Calculated properties

compound	symmetry	case	method	remark	result	measured
Sr2SiS4	Ama2	-	LDA	-	calculated smallest direct gap 3.187 eV	Sr2SiS4 (P21/m): optical gap = 4.35 eV (roughly, the onset of absorption, at an unstated temperature, by diffuse reflectance, on a powder)
Li2PSbZn2	No. 160	-	HSE06	-	calculated smallest direct gap 0.766 eV; hole mass (harmonic mean over directions) 0.172 m_e	-
BaBi2O2SrTe3	No. 8	at the lattice parameters of BaSrBi2O2Se3	PBEsol	-	calculated smallest direct gap 1.076 eV	-
F4H2KRb	No. 97	under 4 GPa	LDA	-	calculated smallest direct gap 7.325 eV	-
CdHgTe4Zn2	No. 156	-	HSE06	-	calculated smallest direct gap 1.113 eV	-
O5Ta2	No. 59	-	DD-r²SCANH	-	calculated smallest direct gap 5.220 eV	O5Ta2 (Amm2): band gap = 4.0 eV (powder, diffuse reflectance)
wurtzite ZnTe	P63mc	+2.4% biaxial strain in the (10-10) plane	HSE06	-	calculated smallest direct gap 1.949 eV	ZnTe (P63mc): band gap = 2.3 eV (nanostructure, micro-photoluminescence of single nanowires at room temperature)
Au2BaP4	No. 70	+2% equibiaxial strain in (010)	LDA	doubtful: the gap is so narrow that the bands may be crossed or inverted	calculated smallest direct gap 0.519 eV	-
Cs2Se4TaTl	No. 121	-	LDA	-	calculated smallest direct gap 2.338 eV	-
HgSc2Se4	No. 111	at the lattice parameters of HgGa2Se4	PBEsol	-	calculated smallest direct gap 0.922 eV	-
As2InNaO7	No. 5	-	DD-RSH-CAM	-	calculated smallest direct gap 6.958 eV	-
Ga2S8Zn5	No. 119	-	HSE06	-	calculated smallest direct gap 3.060 eV	-
AgGaI4	I-4	-	LDA	-	calculated smallest direct gap 2.187 eV	-
CdMg2O4Zn	No. 121	-	PBE0-1/3	-	calculated smallest direct gap 4.449 eV	-
AgAlTe2	No. 122	-	B1WC	-	calculated smallest direct gap 2.012 eV	band gap = 2.27 eV (chalcopyrite, 300 K)
S4TeZn5	No. 160	under 4.5 GPa	M06	-	calculated smallest direct gap 1.820 eV	-